[DFT-PBEsol] AlVO4 in I-4m2, +1% biaxial strain in the (100) plane (remark: doubtful): electron band mass = 0.43 mₑ
[DFT-PBE] Hg-In compound HgIn in R-3m, under biaxial strain of -2.25% in the (0001) plane: unit-cell parameter a = 3.600 angstrom, cell parameter along the c axis = 14.41 angstrom, mass density = 9.714 g/cc, mean nearest-neighbour distance = 3.177 angstrom, distance from indium to the closest atom in its first coordination shell = 3.177 angstrom, longest In–X distance (X = first-shell neighbor) = 3.177 angstrom; vs experiment: unstrained HgIn (R-3m): a = 3.592, c = 13.072 Å (diffraction)
[LAK] Hf-Lu compound HfLu in P-6m2: calculated energy band gap = 0.0 eV
[DFT (r2SCAN)] AlAs2Ga2P in P3m1, under biaxial strain of -0.75% in the (11-20) plane: lowest Γ-point phonon frequency excluding acoustic modes (imaginary reported as negative) = 59.81 cm^-1, average high-frequency dielectric constant = 9.664, static refractive index n(0) averaged over directions = 3.109
[DFT-PBEsol] lanthanum yttrium oxide (La3YO6) in Cm, (001) in-plane biaxial strain of +2%, no out-of-plane cell relaxation: strain energy = 10.92 meV per atom, average in-plane normal stress (+ tensile, − compressive) = 5.761 GPa
[DFT (LDA)] Hg2STe in R3m: average volume per atom = 29 Å^3/atom
[DFT (r2SCAN)] zirconium tungsten oxide (ZrWO5) in Pm: unit-cell parameter a = 3.883 angstrom, unit cell dimension b = 3.794 angstrom, cell parameter along the c axis = 6.554 angstrom, mass density = 6.152 g/cc, mean nearest-neighbour distance = 1.897 angstrom, β (conventional cell) = 96.98 °
[DFT-PBE] AsIn3N2 in Imm2, under biaxial strain of -1% in the (001) plane: density of states within about 0.2 eV of the Fermi energy = 0.100 states/eV per atom